1. MoIrAu (space group P2₁/m): PBEsol (remark: without LO-TO splitting) highest zone-center phonon frequency 214 cm⁻¹
2. NiSe₂ (space group C2/m), +1.2% biaxial strain parallel to (001): r2SCAN+rVV10 density of states within about 0.2 eV of the Fermi level 0.534 states/eV per atom
3. V₅MoRu₄ (space group P4/mmm): optPBE-vdW volume 13.8 Å³ per atom
4. FeTe (space group P6₃/mmc): LDA (remark: doubtful) volume 16.5 Å³ per atom [measured: volume = 17.67 Å³/atom (diffraction)]
5. InGeSb (space group Cm), lattice parameters set to InSnSb values: HSE06 density of states within about 0.4 eV of the Fermi level 0.413 states/eV per atom
6. YPd₂Ge₂ (space group P4/nmm): PBEsol formation energy -0.83 eV per atom
7. LaCeMn2Al6 (space group Fm-3m): PBEsol (remark: doubtful) density of states within about 0.2 eV of the Fermi level 1.353 states/eV per atom, largest spin moment on one atom 0.643 μB
8. Co₇Pt (space group Fm-3m), +2% biaxial strain parallel to (001): LDA density of states within about 0.2 eV of the Fermi level 1.252 states/eV per atom, spin polarisation near the Fermi level -67.10 %, largest spin moment on one atom 1.738 μB
9. LaBiIn2O6 (space group Pmn21): PBEsol mean electron effective mass 1.00 electron masses
10. Mg₂HgO₃ (space group P2/m): MACE-MPA-0 (machine-learned potential) (remark: without LO-TO splitting) highest zone-center phonon frequency 552 cm⁻¹
11. AlYAg₂ (space group Fm-3m): PBEsol elastic constant C44 25.92 GPa, Poisson's ratio (Hill average) 0.398, longitudinal speed of sound in a polycrystal 4.128 km/s, transverse speed of sound in a polycrystal 1.700 km/s, elastic Debye temperature 214.2 K
12. LaP (space group Pm-3m): r²SCAN (remark: doubtful) mean Fermi velocity 3.844 10⁵ m/s
13. C₃₀H₂₀ (space group P-1), 1 GPa: HISS computed smallest direct gap 2.240 eV
14. CaMg₅Se₆ (space group C2/m), -0.8% biaxial strain parallel to (100): r²SCAN volume 21.1 Å³ per atom
15. AgCu₄NiSn₂ (space group Pm), under biaxial strain of +2% in the (010) plane, other dimensions fixed: r²SCAN mean distance to the nearest neighbour 2.616 Å, shortest distance from Ag to its first shell of neighbours 2.655 Å, longest distance from Ag to its first shell of neighbours 2.978 Å
16. HgGaCl₄ (space group P-1), 4 GPa: B3PW91 computed band gap 4.16 eV
17. Sn2VS3Te3 (space group P3m1): HSE12 largest spin moment on one atom 1.948 μB
18. Ca₂MnSbO₆ (space group C2/m), [001], [010] shear strain component = +3.6%: r²SCAN (remark: not the ground state) hole mass (harmonic mean over directions) 1.406 m_e, largest spin moment on one atom 3.407 μB, energy relative to the unstrained cell 3.936 meV/atom, shear stress 2.962 GPa
19. VRuCoAg (space group Pmmm): PET-OMat-S (machine-learned potential) formation energy 0.23 eV per atom
20. Co2WSi3 (space group P-4m2), -0.8% biaxial strain in the (001) plane: HSE06 lattice constant a 3.801 Å, lattice constant c 5.428 Å, density 8.170 g/cm³, mean distance to the nearest neighbour 2.334 Å, shortest distance from Si to its first shell of neighbours 2.330 Å, longest distance from Si to its first shell of neighbours 2.341 Å
21. Ba₂Pd₃ (space group R-3m): MACE-MPA-0 (machine-learned potential) elastic constant C44 14.03 GPa, Poisson's ratio (Hill average) 0.356, longitudinal speed of sound in a polycrystal 2.856 km/s, transverse speed of sound in a polycrystal 1.350 km/s, elastic Debye temperature 145.2 K
22. PSF₃ (space group Pmn2₁), 4 GPa: r2SCAN+D3(BJ) mean electron effective mass 0.66 electron masses
23. CuO (space group Fm-3m): SevenNet-l3i5 (machine-learned potential) bulk modulus 172 GPa
24. Nb2MoGe2 (space group P4/mbm): PBEsol density of states within about 0.2 eV of the Fermi level 0.637 states/eV per atom, shear modulus (Hill average) 104.5 GPa, Young's modulus (Hill average) 267.4 GPa, elastic constant C11 331.8 GPa, elastic constant C12 154.1 GPa, elastic constant C13 145.3 GPa
25. Mg₂Be₃Se₄Te (space group Imm2): PBEsol hole mass (harmonic mean over directions) 0.518 m_e
26. ZnIn₂GeO₆ (space group R3): MN15 computed band gap 5.25 eV
27. AgMnZnAsTe₄ (space group I-4), lattice parameters set to AgLiMnAsTe₄ values: r²SCAN computed band gap 0.58 eV
28. epsilon-FeSi (space group P2₁3), uniaxial strain ε = +3% along [110]: HSE06 density 6.505 g/cm³, mean distance to the nearest neighbour 2.251 Å, shortest distance from Fe to its first shell of neighbours 2.233 Å, longest distance from Fe to its first shell of neighbours 2.744 Å, mean transverse strain -0.581 % [measured: unstrained FeSi (P213): density = 6.1 g/cm³]
29. Sc₃ZrPt₂ (space group P4/mmm): AM05 computed band gap 0.00 eV
30. Hg₃Be₅S₇Se (space group P3m1): PBEsol hole mass (harmonic mean over directions) 0.478 m_e
31. Ru₆Al₄CuNi (space group P3m1): r2SCAN+rVV10 density of states within about 0.4 eV of the Fermi level 0.687 states/eV per atom
32. C₁₀H₈Br₂Cl₂N₂Pd (space group P-1), 0.5 GPa: LDA computed band gap 2.42 eV